Simulation summary

tetragonal SrTiO3 (I4/mcm, no. 140), gadolinium replacing strontium (Gd_Sr), 1 in 8 by BEEF-vdW (remark: doubtful: it includes the strain energy of another functional's geometry) => ΔE_sub -0.39 eV
Ga2MnWO8 (Cmmm), Hg substituting for Ga, 1 in 8 by r2SCAN (remark: doubtful) => total spin magnetic moment of the cell 11 Bohr magnetons
KHSe3 (P-1, no. 2), neutral interstitial fluorine (F_i), 30-atom cell by HSE06 => calculated largest spacing between adjacent energy levels near the Fermi level 1.590 eV, calculated E_gap (HOMO-LUMO) 0.000 eV
Y4PdGa12 (Im-3m), neutral Y vacancy, 34-atom cell by PBEsol => D(E) averaged from about 0.4 eV below to about 0.4 eV above EF 0.332 states/eV per atom
hafnium zirconium oxide (Hf2ZrO) (Pnna, no. 52) by SevenNet-l3i5 (machine-learned potential) (remark: without LO-TO splitting) => top zone-centre optical mode 413 cm^-1
Sr3AsBi (Pmmn, no. 59) by PET-MAD-S 1.6 (machine-learned potential) (remark: without LO-TO splitting) => top zone-centre optical mode 166 cm^-1
BaTbAgTe3 (Cmcm) by revPBE0 (remark: not the ground state) => calculated largest spacing between adjacent energy levels near the Fermi level 2.333 eV, calculated E_gap (HOMO-LUMO) 2.333 eV, maximum local spin moment 6.010 Bohr magnetons
zircon-type HfSiO4, barium replacing hafnium (Ba_Hf), 1 in 8 by PBEsol+D3(BJ)-ATM => total spin magnetic moment of the cell 2 Bohr magnetons, maximum local spin moment 0.153 Bohr magnetons
Ta-Au compound TaAu, slab cut parallel to the (101) plane, about 12 Å thick ({111} on the underlying cubic axes), with Nb for the outermost Ta by HSE06 => calculated bandgap 0.00 eV
Zr2TiCu (P4/mmm) by PET-MAD-S 1.6 (machine-learned potential) => minimum optical phonon frequency ω_min at the Γ point (imaginary modes negative) 119.2 cm^-1
TaO2I (Cmcm), sheet, 1 layer by HSE06+D3 => electron affinity 4.58 eV
potassium ruthenium oxide (KRuO4) (I41/a, no. 88), (100) face, 8.5 Å film by HSE06 (remark: doubtful: it includes the strain energy of another functional's geometry) => specific surface energy 0.30 J/m^2
V-Mn-Ru compound V2MnRu3 (P4/mmm, no. 123) by MACE-MPA-0 (machine-learned potential) (remark: not the ground state) => minimum optical phonon frequency ω_min at the Γ point (imaginary modes negative) 106.7 cm^-1
Ti2TaMoAl8 (Pmm2) by BEEF-vdW => D(E) averaged from about 0.4 eV below to about 0.4 eV above EF 0.531 states/eV per atom
Pd-Au-Sn compound Pd8AuSn2 (P-1, no. 2), aluminum replacing tin (Al_Sn), 1 in 6 by HSE06 => D(E) averaged from about 0.4 eV below to about 0.4 eV above EF 0.304 states/eV per atom
gallium aluminum nitride (Ga2AlN3) (Cc, no. 9), carbon replacing nitrogen (C_N) (site 2 of 3), 1 in 24 by LDA => total spin magnetic moment of the cell 0.995 Bohr magnetons, maximum local spin moment 0.476 Bohr magnetons
Co2Pd2Ni3 (R3m), (11-20) surface, 6.4 Å film by PBEsol => specific surface energy 2.18 J/m^2
yttrium scandium indium nitride (Y3Sc3In2N8) (P2/m, no. 10), neutral missing nitrogen atom (v_N) (next to 1 In, 2 Sc and 3 Y), 32-atom cell, from the pure elements by HSE06 (remark: doubtful: it includes the strain energy of another functional's geometry) => formation energy E_f 3.45 eV
InGaB2As4 (P1, no. 1), neutral gallium-on-indium antisite defect (Ga_In), 32-atom cell, from the pure elements by LDA (remark: doubtful: it includes the strain energy of another functional's geometry) => formation energy E_f -0.47 eV
LTO La2CuO4, nitrogen replacing oxygen (N_O) (6-fold site), 1 in 16 by SevenNet-0 (machine-learned potential) => ΔE_sub 3.69 eV
Ag2B2SSe3 (C2), Te substituting for Se (site 1 of 2), 1 in 12 by SG4 => calculated largest spacing between adjacent energy levels near the Fermi level 1.335 eV, calculated E_gap (HOMO-LUMO) 1.335 eV
Zr-Ag compound ZrAg4 (I4/m, no. 87) by HSE06 (remark: doubtful: it includes the strain energy of another functional's geometry) => heat of formation -0.01 eV per atom
Sc3Zn4Si2 (P-62m), (10-10) surface, 5.6 Å film by HSE06 => D(E) averaged from about 0.2 eV below to about 0.2 eV above EF 0.337 states/eV per atom
dysprosium titanium germanide (DyTiGe), slab cut parallel to the (001) plane, about 8 Å thick, with Sc for the outermost Dy by rev-vdW-DF2+U => magnetic moment per atom 0.00 μB per atom
V5W2Cr (I4/mmm), Cu substituting for Cr, 1 in 4 by PBEsol => D(E) averaged from about 0.4 eV below to about 0.4 eV above EF 1.045 states/eV per atom
sodium silver chloride (Na4AgCl5) (R-3m, no. 166), (11-20) face, 5.9 Å film by HSE12 => calculated minimum vertical band gap 4.432 eV
niobium tungsten molybdenum carbide (NbWMo2C2) (P21, no. 4) by HSE06 => D(E) averaged from about 0.4 eV below to about 0.4 eV above EF 0.386 states/eV per atom
titanium tungsten oxide (TiW7O16) (P1, no. 1) by PBEsol => D(E) averaged from about 0.4 eV below to about 0.4 eV above EF 0.318 states/eV per atom
Pb2SeTe (Pm), Br substituting for Te (site 2 of 3), 1 in 6 by HSE06 => calculated largest spacing between adjacent energy levels near the Fermi level 0.748 eV, calculated E_gap (HOMO-LUMO) 0.000 eV [lab value: undoped PbSe0.5Te0.5 (alloy, Fm-3m): band gap 0.3 eV (300 K, optical gap)]
Sc2Au4ZnGa (R-3m), (11-20) surface, 11.5 Å film by r2SCAN => specific surface energy 1.03 J/m^2
La-Pd-Ag-Al compound LaPdAgAl2 (Cmme, no. 67), zinc replacing aluminum (Zn_Al) (5-fold site), 1 in 12 by PET-OMat-S (machine-learned potential) => ΔE_sub 0.56 eV
hafnium molybdenum oxide (HfMoO4) (Cmmm, no. 65), (100) face, 6.7 Å film by HSE12 => magnetic moment per atom 0.33 μB per atom